Computed values

## zinc-blende GaSb (F-43m), Se substituting for Sb, 25% Se
PBE results
theoretical gap between filled and empty levels: 0.000 eV

## C (carbon) (R3̄m), two-dimensional (2D) nanosheet, 4L
r2SCAN results
work function: 4.33 eV
observed: C (graphene): work function = 4.5 eV (monolayer, neutral graphene)

## Al₄MnTe₈Zn (P1), neutral Al monovacancy (V_{Al}) (site 2 of 2), 28-atom simulation cell
PBEsol results
mean outward shift of the defect site's first shell of neighbours: -0.285 Å
largest shift of a host atom: 0.502 Å

## GaTe (gallium monotelluride) (R3m), two-dimensional (2D) nanosheet, 3L
PBE+D3(BJ) results
mean electron mass: 0.26 m_e

## C40 vanadium disilicide(0001) slab, 8.4 Å thick layer
r2SCAN results
remark: doubtful: it includes the strain energy of another functional's geometry
surface energy: 2.09 J/m2

## La4AsN3 (Pm-3m)
RPBE results
volume: 22.4 Å³/atom

## Sn2GeSeTe2 (P3m1)
PET-OMAD-S (machine-learned potential) results
volume: 27.8 Å³/atom

## PdPt₃Si₄ (Amm2), Co substitutional on Pt (Co_{Pt}) (site 2 of 2), 16.7% Co doping
rSCAN results
density of states within about 0.4 eV of the Fermi level: 0.140 states/eV per atom

## ScAlN2 (R-3m), (10-10) surface, 3.5 Å film
LDA results
theoretical smallest direct gap: 1.840 eV

## B19 PtTi
MACE-MPA-0 (machine-learned potential) results
volume: 15.6 Å³/atom
observed: PtTi (Pm-3m): volume = 16.26 Å³/atom (diffraction)

## β-YPS(110) slab (C2/m), 16.1 Å thick layer
HSE03 results
ionization energy: 7.28 eV

## ordered Ge₀.₅Si₀.₅O₂(010) slab (P2₁/c), 8.7 Å thick layer
PBEsol results
mean distance to the nearest neighbour: 1.774 Å
distance between the film's outermost nuclei: 8.405 Å
shortest distance between two atoms: 1.712 Å

## K₃Nb₂O₉Ta (P4mm), neutral O monovacancy (V_{O}) (site 3 of 6), pure-element reservoirs, 30-atom supercell
MACE-MPA-0+D3(BJ) (machine-learned potential) results
defect formation energy: 4.97 eV

## Pd (palladium) (Fm3̄m), Pt substitutional (Pt_{Pd}), on 1 of 27 sublattice sites
SevenNet-0 (machine-learned potential) results
substitution energy: -0.07 eV

## ZrTiO4 (P21212), (001) surface, 11.4 Å film
PBE results
electron affinity: 2.15 eV

## AgAlCl₄ (silver tetrachloroaluminate) (C2/m), two-dimensional (2D) nanosheet, 1L
PBE+D3(BJ) results
theoretical band gap: 3.17 eV

## ScPO₄ (scandium(III) phosphate) (I4̄)
MACE-MPA-0 (machine-learned potential) results
volume: 22.0 Å³/atom
observed: ScPO4 (I41/amd): volume = 10.50 Å³/atom (diffraction)

## FeTi, (110)-oriented film, about 12 Å thick, with zinc in place of the outermost iron
LDA results
density of states within about 0.2 eV of the Fermi level: 0.835 states/eV per atom

## ordered W₀.₅Mo₀.₅SSe (Pm)
PBE0@PBE results
theoretical band gap: 1.85 eV
observed: W0.5Mo0.5SSe (alloy, P63/mmc): optical gap = 1.74 eV (nanostructure, UV-Vis absorbance)

## C15 Bi₂K, Ag substitutional on Bi (Ag_{Bi}), on 1 of 16 sublattice sites
PBE results
remark: doubtful: the k-mesh, or the interpolation on it, may be too coarse
substitution energy: 0.68 eV

## L10 IrV (P4/mmm), (110) surface, 7.7 Å film
vdW-DF-cx results
density of states within about 0.2 eV of the Fermi level: 1.321 states/eV per atom

## S₆SnTiZr, two-dimensional (2D) nanosheet
rev-vdW-DF2 results
remark: doubtful: it includes the strain energy of another functional's geometry
energy of formation: -1.11 eV/atom

## chalcopyrite magnesium germanium diphosphide(110) slab, 8.2 Å thick layer
r2SCAN results
mean distance to the nearest neighbour: 2.335 Å
distance between the film's outermost nuclei: 6.853 Å
shortest distance between two atoms: 2.189 Å

## 2H-stannic sulfide, P substitutional on S (P_{S}), on 1 of 18 sublattice sites
PBE+D3(BJ) results
theoretical widest gap near the Fermi level: 0.770 eV
theoretical gap between filled and empty levels: 0.000 eV
observed: undoped SnS2 (2H polytype, hexagonal layered, P-3m1): band gap = 2.25 eV (single crystal, 300 K, FTIR optical absorption)